With HSEsol, we obtain for the (100) surface plane of tetragonal ordered Cd0.25Zn0.75O (I-42m) (4.7 Å thick layer) a calculated energy band gap of 1.10 eV. In the lab, Cd0.25Zn0.75O (alloy, P63mc) shows a band gap of 2.46 eV (film, near-band-edge luminescence).

With HSE, we obtain for the (11-20) surface plane of trigonal AuLaAsH (P3m1) (10.8 Å thick layer) a calculated energy band gap of 0.37 eV.

Calculations on the (100) surface of TaCo3 (I4/mmm) (5.4 Å film) with HSE yield a calculated energy band gap of 0.00 eV.

With HSE06+D3(BJ), we obtain for a two-dimensional structure of orthorhombic ordered W0.5Mo0.5S2 (Cmm2) (layer count 1) a calculated energy band gap of 2.20 eV. Measurements on W0.5Mo0.5S2 (alloy, P63/mmc) find an optical gap of 1.87 eV (1 layer, reflectance contrast at room temperature).

With HSE12s, we obtain for the (110) surface plane of tetragonal Ir2TaZr (P4/mmm) (6.3 Å thick layer) a calculated energy band gap of 0.00 eV.

Calculations on the (10-10) surface of Zr6CO2 (P-31m) (9.7 Å film) with HSE yield a calculated energy band gap of 0.00 eV.

Calculations on the (001) surface plane of monoclinic Rh5Cr2 (C2/c) (6.7 Å thick layer) with GGA-PBEsol yield a calculated energy band gap of 0.00 eV.

With HISS, we obtain for the (010) surface plane of monoclinic AlAg2 (Cm) (5.8 Å thick layer) a calculated energy band gap of 0.00 eV.